{"formula": "indium monosulfide", "sg": "#194", "case": "starting from the NiAs-type structure", "xc": "PBE+D3(BJ)", "density ρ [g cm⁻³]": 5.494, "average distance from each atom to its closest neighbor [Å]": 2.820, "cell parameter a [Å]": 3.818, "cell length c [Å]": 7.033, "shortest distance between indium and a neighbouring atom [Å]": 2.820, "measured": "InS (Pnnm): density 5.18 g/cm³"}
{"formula": "Sc2FeSi2", "sg": "C2/m", "xc": "PBE", "heat of formation [eV atom⁻¹]": -0.8}
{"formula": "BiMn₂O₆Sb", "sg": "#146", "xc": "PET-OMat-S (machine-learned potential)", "second-order elastic constant C44 [GPa]": 35.56}
{"formula": "AlIn₅N₆", "sg": "#146", "xc": "GFN1-xTB (tight binding)", "cell volume per atom [Å^3/atom]": 17}
{"formula": "IKMgNiO₆", "sg": "#149", "case": "biaxially strained by +2.4% in the (0001) plane", "xc": "mBJ", "remark": "doubtful", "hole effective mass (harmonic mean over directions) [m₀]": 5.057}
{"formula": "BaSrZr2O6", "sg": "Imm2", "case": "-3% biaxial strain in the (010) plane", "xc": "SevenNet-l3i5+D3(BJ) (machine-learned potential)", "cell volume per atom [Å^3/atom]": 14}
{"formula": "Ruddlesden–Popper LaLiO₄Ti", "case": "biaxially strained by -1.5% in the (001) plane", "xc": "RPBE", "calculated band gap Eg [eV]": 2.3}
{"formula": "B₂CoMn", "sg": "#119", "xc": "PBEsol", "density ρ [g cm⁻³]": 7.214, "average distance from each atom to its closest neighbor [Å]": 1.945, "cell parameter a [Å]": 2.918, "cell length c [Å]": 14.65, "average distance from the Mn site to its 7 nearest neighbors [Å]": 2.154}
{"formula": "LiO₆SbZn₃", "sg": "#167", "xc": "PBE", "remark": "doubtful: it includes the strain energy of another functional's geometry", "heat of formation [eV atom⁻¹]": -1.3}
{"formula": "MgZnO2", "sg": "C2/m", "case": "-3.6% uniaxial strain along [100]", "xc": "rigid-ion Morse (force field)", "cell volume per atom [Å^3/atom]": 9}
{"formula": "Cr7AgO12", "sg": "Im-3", "xc": "PBE+U", "heat of formation [eV atom⁻¹]": -1.9}
{"formula": "t-hafnium oxide", "xc": "PET-OMat-S (machine-learned potential)", "cell volume per atom [Å^3/atom]": 11, "measured": "HfO2 (P21/c): volume 11.53 Å³/atom (diffraction)"}
{"formula": "CrO₅SiSr", "sg": "#15", "xc": "PBE+U", "cell volume per atom [Å^3/atom]": 12}
{"formula": "ScIn2GaO6", "sg": "P-6m2", "case": "at 4 GPa", "xc": "PBE", "cell volume per atom [Å^3/atom]": 12}
{"formula": "Al₂InN₃", "sg": "#71", "case": "at the lattice parameters of GaAl₂N₃", "xc": "PBE", "electron effective mass [m₀]": 0.37}
{"formula": "hafnium germanate", "sg": "#115", "case": "3 GPa", "xc": "PBE", "remark": "doubtful", "calculated smallest direct gap [eV]": 1.089}
{"formula": "Mo₂NbReS₈", "sg": "#187", "xc": "PBE", "net magnetic moment μ [Bohr magnetons per atom]": 0.0}
{"formula": "NbMo3N4", "sg": "C2/m", "xc": "PBE", "cell volume per atom [Å^3/atom]": 10}
{"formula": "Cs₂LaO₈Ta₂", "sg": "#123", "xc": "MACE-MPA-0 (machine-learned potential)", "heat of formation [eV atom⁻¹]": -2.7}
{"formula": "GeO₄Zn₃", "sg": "#123", "xc": "PBEsol", "lowest optical-branch frequency at the BZ center (negative for an imaginary mode) [cm^-1]": -222.7}
{"formula": "MoReS₂Te₂", "sg": "#44", "case": "biaxially strained by -1.5% in the (001) plane", "xc": "PET-OMAD-S (machine-learned potential)", "strain energy per atom [meV atom⁻¹]": 3.052, "half-trace of the in-plane stress tensor (compression negative) [GPa]": -1.637}
{"formula": "α-cristobalite silica", "sg": "#92", "case": "biaxially strained by +1.5% in the (001) plane, cell otherwise fixed", "xc": "PBE", "calculated band gap Eg [eV]": 6.0, "measured": "unstrained SiO2 (phase not stated): band gap 9.0 eV (indirect)"}
{"formula": "TeSe", "sg": "P1", "case": "P1 order with 67% unlike pairs", "xc": "PBEsol", "heat of formation [eV atom⁻¹]": 0.0}
{"formula": "ordered In₀.₅Ga₀.₅P", "sg": "#156", "xc": "HSE06", "calculated smallest direct gap [eV]": 1.329, "measured": "In0.5Ga0.5P (alloy, F-43m): band gap 1.9 eV (295 K)"}
{"formula": "zinc metavanadate", "sg": "#12", "case": "biaxially strained by +0.8% in the (100) plane", "xc": "PBE", "remark": "doubtful: this method may have relaxed the cell to another structure than the given one", "d_max from V to its first coordination shell [Å]": 2.049, "strain component in the direction normal to (100) [%]": -0.488}
{"formula": "CoNi2Cu2", "sg": "R3m", "xc": "PBE", "net magnetic moment μ [Bohr magnetons per atom]": 0.5}
{"formula": "Sc2TaBiO8", "sg": "I-4", "xc": "PBEsol", "cell volume per atom [Å^3/atom]": 11}
{"formula": "CGe₁₁", "sg": "#156", "xc": "PBEsol", "heat of formation [eV atom⁻¹]": 0.2}
{"formula": "O₅SbTa", "sg": "#6", "xc": "HSE06@PBE", "calculated smallest direct gap [eV]": 3.374}
{"formula": "IrPd₂Si₄Ti", "sg": "#6", "xc": "rSCAN", "DOS near EF (about ±0.2 eV) [states/eV per atom]": 0.251}
{"formula": "Cu₂GaO₄Sc", "sg": "#164", "xc": "PBE", "cell volume per atom [Å^3/atom]": 12}
{"formula": "Mg₃Pb₃S₂Se₄", "sg": "#99", "xc": "r2SCAN", "density ρ [g cm⁻³]": 6.016, "average distance from each atom to its closest neighbor [Å]": 2.708, "cell parameter a [Å]": 4.150, "cell length c [Å]": 17.23, "average distance from the Mg site to its 6 nearest neighbors [Å]": 2.846}